orthorhombic palladium disulfide in Pbca | PET-OMATPES (a learned potential that was trained on r²SCAN), at its own relaxed structure and not DFT's | V/N: 20.1 Å3/atom; vs expt.: volume = 18.99 Å³/atom (diffraction)
Cs2CuNbSe4 in Fddd | PBE0 | V/N: 35.0 Å3/atom; vs expt.: volume = 33.39 Å³/atom (293 K, diffraction)
cobalt titanate in R-3 | AM05 | spin moment of cobalt: 2.43 μB; vs expt.: ordered moment = 3.08 μB (for Co, at 1.5 K, by neutron diffraction, on a powder)
zinc blende cadmium sulfide | PBE+D3 | v_L: 4.09 km/s | transverse sound velocity: 1.83 km/s | Debye characteristic temperature: 206 K; vs expt.: CdS (P63mc): longitudinal speed of sound = 4.5 km/s (single crystal, 300 K, piezoelectrically active mode), transverse speed of sound = 1.79 km/s; CdS (wurtzite, P63mc): Debye temperature = 220 K
zircon-type yttrium chromate(V) | revTPSS | bulk elastic modulus: 129 GPa; vs expt.: bulk modulus = 136 GPa (zircon, powder, 300 K, high-pressure XRD)
bismuth copper oxyselenide in P4/nmm | HSE06+D3 | calculated band gap E_g: 1.28 eV; vs expt.: band gap = 0.82 eV (ZrSiCuAs type)
zircon-type lutetium orthovanadate | r²SCAN0 | lattice parameter a: 6.990 Å | lattice constant c: 6.190 Å; vs expt.: a = 7.024, c = 6.232 Å (zircon type)
B2 YMg in Pm-3m | DFT-HSE06 | c33: 60.9 GPa | c44: 45.4 GPa | c66: 45.4 GPa; vs expt.: C44 = 39 GPa
PbAlO(BO3) in Pnma | revPBE+D3 | calculated smallest valence-to-conduction band separation at the same k-point: 2.99 eV
orthopyroxene-type manganese metagermanate | r²SCAN0 | V/N: 12.1 Å3/atom; vs expt.: volume = 12.07 Å³/atom (diffraction)
Tl2CeP2S7 in P21/c | vdW-DF3-opt2 | spin moment of cerium: 0.95 μB
chromium(II) fluoride in P21/c | PBE0 | spin moment of chromium: 3.12 μB; vs expt.: ordered moment = 3.96 μB (distorted rutile, for Cr)
wüstite (iron(II) oxide) | r²SCAN+rVV10 | V/N: 9.5 Å3/atom; vs expt.: volume = 10.12 Å³/atom (298 K, diffraction)
gamma-CuTi-type ZrAg | OFR2 | ΔH_f: -0.15 eV/atom
Tm2CdS4 thiospinel | revPBE | lattice parameter a: 11.271 Å; vs expt.: a = 11.1 Å (spinel)
Cs2HfF6 in P-3m1 | revPBE+D3 (remark: the highest of several in any direction) | ω_LO(Γ): 501 cm⁻¹
B2 thallium bromide | PBE0 | calculated band gap E_g: 3.29 eV; vs expt.: band gap = 2.68 eV (cubic, 298 K)
Cs2CuCl4 in Pnma | r²SCANh | c33: 24.1 GPa | c44: 1.5 GPa | c66: 4.2 GPa
thulium nickel borocarbide in I4/mmm | DFT-PBE | v_L: 5.92 km/s | transverse sound velocity: 3.02 km/s | Debye characteristic temperature: 451 K; vs expt.: TmNi2B2C (phase not stated): Debye temperature = 320 K (1.5 to 400 K, calorimetric, specific heat)
In4(P2S6)3 in P21/c | DFT-r2SCAN | ΔH_f: -0.49 eV/atom
C15 ZrMo2 in Fd-3m | DFT-PBE | ΔH_f: -0.14 eV/atom; vs expt.: formation enthalpy = -17.4 kJ/mol (powder, high-temperature direct synthesis calorimetry)
perovskite erbium orthoferrite | r²SCAN0 (remark: 4f levels left out) | calculated band gap E_g: 5.16 eV; vs expt.: ErFeO3 (Pnma): band gap = 2.1 eV (nanostructure)
Ba4Ge3S9Cl2 in P63 | DFT (LDA) | lattice parameter a: 9.577 Å | lattice constant c: 11.817 Å; vs expt.: a = 9.82, c = 12.054 Å (hexagonal)
Ce3Pd3Bi4 in I-43d | B3LYP | spin moment of cerium: 1.03 μB
CaCuP2O7 in P21/c, on the r2SCAN+D4 structure | DFT-HSE06 (remark: on the structure from r²SCAN+D4, of the electrons alone, at long wavelengths) | RI: 1.69 | n_max − n_min: 0.0586
Ti5Ge3 in P63/mcm | revTPSS | spin moment of titanium: 0.00 μB
chalcocyanite (copper sulfate) | DFT-PBEsol | V/N: 11.4 Å3/atom; vs expt.: volume = 11.36 Å³/atom (diffraction)
chalcopyrite CdGeAs2 in I-42d | BLYP | bulk elastic modulus: 43 GPa; vs expt.: bulk modulus = 70 GPa
yellow-phase cesium tin iodide | vdW-DF3-opt2 | lattice parameter a: 10.355 Å | b-axis lattice constant: 4.713 Å | lattice constant c: 17.598 Å; vs expt.: a = 10.35, b = 4.763, c = 17.684 Å (300 K, diffraction, on the paper's own axes)
antifluorite potassium sulfide | BEEF-vdW | ΔH_f: -1.13 eV/atom; vs expt.: formation enthalpy = -380.6 kJ/mol, or -1.315 eV/atom (powder, 298.15 K, National Bureau of Standards selected value from evaluated thermochemical measurements)
Pd2TiIn in Fm-3m | r²SCAN+D4 | lattice parameter a: 6.385 Å; vs expt.: a = 6.365 Å
TiBr2 in P-3m1 | vdW-DF2 | V/N: 28.8 Å3/atom